With DFT-PBEsol, we obtain for baddeleyite-type titania (#14) an average volume per atom of 9.6 Å³ per atom. Experiment gives TiO2 (P21/c) a volume of 8.68 Å³/atom (diffraction).
Calculations on orthorhombic CeNiAlGa3 intermetallic (#63) with DFT-HSE06 yield an average volume per atom of 17.1 Å³ per atom.
Calculations on monoclinic cesium tetrafluoroantimonate(III) (#5) (on the lattice of CsAsF4) with DFT-r2SCAN yield an average distance from each atom to its closest neighbor of 2.151 angstrom and a ⟨d_NN⟩ (Sb site, 4-fold coordination) of 2.000 angstrom.
Calculations on tetragonal La4Ag3Au intermetallic (#123) (at 4 GPa) with DFT-r2SCAN yield a volume change of -5.840 %.
With GFN1-xTB (tight binding), we obtain for orthorhombic zirconium trisulfide (#63) (+1.5% uniaxial strain along [001], other dimensions held) (remark: doubtful: it relaxed to a cell whose proportions differ from the given one's by over 8%) a CBM effective mass of 0.65 mₑ.
With vdW-DF2, we obtain for Pb3Zn5S6Te2 (P3m1) (remark: doubtful: it includes the strain energy of another functional's geometry) a formation energy of -0.60 eV atom⁻¹.
With vdW-DF-cx, we obtain for tetragonal BaIr2B2 (barium iridium boride) (#139) a DOS near E_F (about ±0.2 eV) of 0.252 states/eV per atom.
Calculations on Mn7Ge (Fm-3m) with DFT (LDA) yield a DOS near E_F (about ±0.2 eV) of 1.957 states/eV per atom, a spin polarization near the Fermi level of 8.05 % and a max. atomic spin moment m_s of 2.585 μB.
With PBEsol+DMFT, we obtain for orthorhombic dimolybdenum carbide (#60) (+0.5% biaxial strain in the (100) plane) a maximum long-time d-shell magnetic moment in the paramagnetic phase of 0.000 μB, a largest equal-time local magnetic moment of any d shell of 1.747 μB and a quasiparticle mass renormalization of 1.107.
Calculations on rhombohedral MnAlSbS (#160) with DFT-r2SCAN (remark: not the ground state) yield a density ρ of 3.792 g cm⁻³, an average distance from each atom to its closest neighbor of 2.444 angstrom, an a-axis length of 4.220 angstrom, a c-axis lattice parameter of 20.08 angstrom and a ⟨d_NN⟩ (Mn site, 4-fold coordination) of 2.581 angstrom.
Calculations on tetragonal RhCo2Ir2Al5 intermetallic (#123) (on the lattice of RhCo2Ni2Al5) with DFT-HSE06 yield a computed energy band gap of 0.00 eV.
With DFT-r2SCAN, we obtain for tetragonal Pd5AgP (palladium silver phosphide) (#123) (remark: doubtful: two programs disagree under PBEsol) an index of refraction at 193 nm of 1.384.
With DFT-HSE06, we obtain for trigonal ordered Ga0.5Al0.5P (#156) an a-axis length of 3.859 angstrom, a c-axis lattice parameter of 19.04 angstrom, a density ρ of 3.217 g cm⁻³ and an average distance from each atom to its closest neighbor of 2.366 angstrom.
Calculations on cubic MgZrIrIn intermetallic (#216) with DFT-PBEsol yield an average volume per atom of 17.6 Å³ per atom.
With OFR2, we obtain for chalcopyrite silver aluminium sulfide (#122) (at 3 GPa) an average volume per atom of 20.1 Å³ per atom. In experiments on AgAlS2 (I-42d) at ambient pressure, the volume is 20.80 Å³/atom (diffraction).
Calculations on monoclinic MoTlOCl4 (#5) (+2% uniaxial strain along [001]) with rev-vdW-DF2 yield a net magnetization of 0.14 μB per atom.